Computed values

crystal, symmetry, case, method, remark, highest Γ-point phonon frequency [1/cm], experimental value
Ga6Al2PAs7, P3m1, -, MACE-MPA-0 (machine-learned potential), without LO-TO splitting, 392, -
ZrSnSe3Te, -, 2D sheet, DFT-LDA, without LO-TO splitting, 253, -
manganese copper antimonide MnCu7Sb4, No. 38, -, PET-OMat-S (machine-learned potential), without LO-TO splitting, 227, -
Sn2HfSiO8, C2, -, MACE-MPA-0+D3(BJ) (machine-learned potential), without LO-TO splitting, 925, -
Nb6AlSiC4, P-6m2, -, MACE-MPA-0 (machine-learned potential), without LO-TO splitting, 560, -
SnSi3Ge4, No. 215, -, GGA-PBE, without LO-TO splitting, 376, -
vanadium cobalt silicide VCoSi, No. 216, -2% biaxial strain in the (001) plane, GGA-PBEsol, without LO-TO splitting, 396, -
PbAs2O6, No. 162, -, GGA-PBEsol, without LO-TO splitting, 713, -
FePd3, Pm-3m, on the lattice of FeCo3, r2SCAN meta-GGA, without LO-TO splitting, 381, -
InAlAsSb, No. 156, -, DFT-LDA, without LO-TO splitting, 306, -
antiperovskite Ca3PbO, No. 221, -, GGA-PBEsol, without LO-TO splitting, 285, -
TiSiO4, Cmmm, "+1.6% biaxial strain in the (010) plane, other dimensions held", rigid-ion Morse (force field), without LO-TO splitting, 917, -
lithium tin oxide Li4SnO4, No. 87, -, PET-OMAD-S (machine-learned potential), without LO-TO splitting, 619, -
indium gallium antimonide InGaSb2, No. 156, at 1.5 GPa, GGA-PBE, without LO-TO splitting, 222, -
sodium nickel oxide Na2NiO2, No. 71, +3% uniaxial strain along [100], DFT-LDA, without LO-TO splitting, 610, -
Mg2ZnO3, P-3m1, -, GGA-PBEsol, without LO-TO splitting, 615, -
NiAl7, I4/mmm, -, DFT-LDA, without LO-TO splitting, 379, -
α-CaF2, -, -, DFT-LDA, without LO-TO splitting, 340, "highest zone-centre phonon = 323 cm⁻¹ (fluorite, single crystal, 300 K, Raman spectroscopy)"
B20 FeSi, -, -, GGA-PBEsol, without LO-TO splitting, 482, "highest zone-centre phonon = 436 cm⁻¹ (cubic B20, Raman scattering)"
copper cadmium hafnium oxide Cu2CdHfO4, No. 107, -, SevenNet-0 (machine-learned potential), without LO-TO splitting, 510, -
hcp Y, P63/mmc, -, CHGNet 0.3.0 (machine-learned potential), without LO-TO splitting, 111, -
ScInSi2O7, No. 5, -, SevenNet-0 (machine-learned potential), without LO-TO splitting, 1106, -
Sc2InN3, Immm, -, DFT-LDA, without LO-TO splitting, 562, -
BaPbAsI, No. 25, -, rev-vdW-DF2, without LO-TO splitting, 165, -